DFT-LDA predicts that Fe₂In₃ in P3̄m1 (remark: without LO-TO splitting) has a highest Γ-point phonon frequency of 250 cm^-1.
DFT (PBEsol) gives Mn₂Fe₅In in I4/mmm (remark: without LO-TO splitting) a highest Γ-point phonon frequency of 295 cm^-1.
PET-MAD-S 1.6 (machine-learned potential) predicts that Ge₂Pb₇C₃ in Cm (remark: without LO-TO splitting) has a highest Γ-point phonon frequency of 592 cm^-1.
rVV10 predicts that C7H8N4Se in P21 (remark: without LO-TO splitting) has a highest Γ-point phonon frequency of 3164 cm^-1.
PET-OMAD-S (machine-learned potential) predicts that Ag₃Zn in Pm3̄m (at the lattice parameters of Ag₃Hg) (remark: without LO-TO splitting) has a highest Γ-point phonon frequency of 140 cm^-1.
HSE06 hybrid DFT gives Y2PbC in P63/mmc (remark: without LO-TO splitting) a highest Γ-point phonon frequency of 504 cm^-1.
SevenNet-l3i5 (machine-learned potential) gives Si4Ge3Sn in Pmm2 (+1.5% biaxial strain in the (010) plane) (remark: without LO-TO splitting) a highest Γ-point phonon frequency of 338 cm^-1.
MACE-MPA-0 (machine-learned potential) gives Mn₃Pt₂Fe₃ in R3̄m (remark: not the ground state; without LO-TO splitting) a highest Γ-point phonon frequency of 239 cm^-1.
PET-OMat-S+D3(BJ) (machine-learned potential) gives HgIn4As4Se in R3m (remark: without LO-TO splitting) a highest Γ-point phonon frequency of 218 cm^-1.
DFT-LDA predicts that Na2SnBr4 in Cmmm (remark: without LO-TO splitting) has a highest Γ-point phonon frequency of 194 cm^-1.
DFT (PBEsol) predicts that YGaPbSi in P4/mmm (remark: without LO-TO splitting) has a highest Γ-point phonon frequency of 289 cm^-1.
PET-MAD-S 1.6 (machine-learned potential) predicts that Sr2PdGa3 in P-6m2 (remark: without LO-TO splitting) has a highest Γ-point phonon frequency of 219 cm^-1.
r2SCAN meta-GGA gives Ga₃PAs₂ in I4̄m2 (remark: without LO-TO splitting) a highest Γ-point phonon frequency of 356 cm^-1.
DFT-LDA gives Cs2InH5 in P4/mmm (remark: without LO-TO splitting) a highest Γ-point phonon frequency of 1351 cm^-1.
PET-OMat-S+D3(BJ) (machine-learned potential) gives Mg₂HgZn₂S₅ in I4̄m2 (remark: without LO-TO splitting) a highest Γ-point phonon frequency of 397 cm^-1.
SevenNet-l3i5 (machine-learned potential) gives PbMn₂S₆ in P3̄1m (remark: not the ground state; doubtful: it relaxed to a cell whose proportions differ from the given one's by over 8%; without LO-TO splitting) a highest Γ-point phonon frequency of 402 cm^-1.
DFT (PBEsol) predicts that AuAg₄ in I4/m (remark: without LO-TO splitting) has a highest Γ-point phonon frequency of 159 cm^-1.
SevenNet-l3i5+D3(BJ) (machine-learned potential) predicts that C₂₄H₁₅BiF₆O₈S₈ in P1̄ (remark: without LO-TO splitting) has a highest Γ-point phonon frequency of 3171 cm^-1.
MACE-MPA-0 (machine-learned potential) gives ordered In₀.₄Ga₀.₆As in Imm2 (remark: without LO-TO splitting) a highest Γ-point phonon frequency of 239 cm^-1. When In0.4Ga0.6As (alloy, F-43m) is measured, the highest zone-centre phonon is 260 cm⁻¹ (far-infrared reflectivity).
DFT (PBEsol) predicts that Na2Al2As3 in P21/c (+2.4% biaxial strain in the (010) plane, other dimensions held) (remark: without LO-TO splitting) has a highest Γ-point phonon frequency of 362 cm^-1.
MACE-MPA-0 (machine-learned potential) gives LaNiRuGe₂ in I4̄m2 (remark: without LO-TO splitting) a highest Γ-point phonon frequency of 224 cm^-1.
MACE-MPA-0 (machine-learned potential) gives Fe₃Co₂Ni in P3̄m1 (remark: without LO-TO splitting) a highest Γ-point phonon frequency of 233 cm^-1.
PET-OMat-S (machine-learned potential) gives Cd2SnGeP2Sb2 in C2 (remark: without LO-TO splitting) a highest Γ-point phonon frequency of 300 cm^-1.
MACE-MPA-0 (machine-learned potential) predicts that MgGdPd4In2 in R-3m (remark: without LO-TO splitting) has a highest Γ-point phonon frequency of 236 cm^-1.